Within HSE12s, YPd6Al (P4/mmm) is found to have a calculated band gap of 0.0 eV.
W3Ru (Fm-3m) was studied in OFR2, where its density of states within about 0.2 eV of the Fermi level equals 1.064 states/eV per atom and its mean Fermi velocity equals 4.046 10⁵ m/s.
Within GAM, NbOsSb (F-43m) is found to have a bulk modulus of 175 GPa.
HfCdNAs (R-3m) was studied in LDA (remark: doubtful: it includes the strain energy of another functional's geometry), where its formation energy equals -0.9 eV/atom.
Ra2ZnSO6 (Fm-3m) was studied in HISS (remark: without LO-TO splitting), where its highest zone-center phonon frequency equals 718 cm-1.
CdHg3Zn2S6 (P3m1) was studied in PBEsol (remark: without LO-TO splitting), where its highest zone-center phonon frequency equals 328 cm-1.
Ag2GaBSSe3 (P1) (-1% biaxial strain in the (001) plane) was studied in r²SCAN, where its static dielectric constant equals 10.
LaCoGe3 (I4mm) was studied in PBEsol, where its phonon-limited resistivity at 300 K equals 25 μΩ cm.
Al2ZnSnN4 (Pm) was studied in MACE-MPA-0+D3(BJ) (machine-learned potential), where its bulk modulus equals 177 GPa.
ordered Ga0.5Al0.5Sb (Pmm2) was studied in r²SCAN+D3(BJ)-ATM (remark: without LO-TO splitting), where its highest zone-center phonon frequency equals 334 cm-1.
PtCu2In (P4/mmm) was studied in HSEsol, where its calculated band gap equals 0.0 eV.
Na3Li3TePo2 (Imm2) (uniaxial strain ε = +2.25% along [001]) was studied in r²SCAN, where its lowest optical phonon at the zone centre (negative if imaginary) equals 43.25 cm⁻¹, its mean electronic relative permittivity equals 4.605 and its long-wavelength refractive index (mean over directions) equals 2.146.
Within SevenNet-0+D3(BJ) (machine-learned potential), InGaBi2S2 (Cm) (remark: without LO-TO splitting) is found to have a highest zone-center phonon frequency of 277 cm-1.
Within PBEsol, ScZn3 (Fm-3m) is found to have a density of states within about 0.2 eV of the Fermi level of 0.304 states/eV per atom and a mean Fermi velocity of 7.726 10⁵ m/s.
Cu2CdSnTe4 (I-42m) (+1.6% uniaxial strain along [001]) was studied in MACE-MPA-0 (machine-learned potential) (remark: without LO-TO splitting), where its highest zone-center phonon frequency equals 172 cm-1. Measurements on unstrained Cu2CdSnTe4 (I-42m) find a highest zone-centre phonon of 196 cm⁻¹ (powder, Raman).
Within PBEsol, ordered ZnS0.2Se0.8 (R3m) ((11-20) biaxial strain, ε∥ = +2.4%, ε⊥ = 0) (remark: doubtful) is found to have a static dielectric constant of 11.
Within revM06, Sr2TiSnO6 (I4/m) is found to have a volume of 13 Å³/atom.
Within HSE06, hcp cadmium (uniaxial strain ε = -1.5% along [11-20]) is found to have a volume of 22 Å³/atom. Experimentally, unstrained Cd (P63/mmc) has a volume of 21.59 Å³/atom (diffraction).
C4S6 (P21/c) was studied in LDA, where its volume equals 17 Å³/atom. Experimentally, it has a volume of 19.03 Å³/atom (293 K, diffraction).
ordered Al0.75Ga0.25O (C2) was studied in PBEsol, where its volume equals 13 Å³/atom.
Within HSE06, ScInS2 (P63/mmc) (-3% biaxial strain parallel to (0001)) is found to have a lowest optical phonon at the zone centre (negative if imaginary) of 30.97 cm⁻¹.
BaSrSTe (R3m) was studied in PET-MAD-S 1.6 (machine-learned potential), where its bulk modulus equals 40 GPa.
Within r²SCAN, TiTaAgC (R3m) is found to have a volume of 15 Å³/atom.
Within optB88-vdW+U, MnTe (manganese telluride) (Cmc21) is found to have a net magnetic moment of 0.0 μB/atom.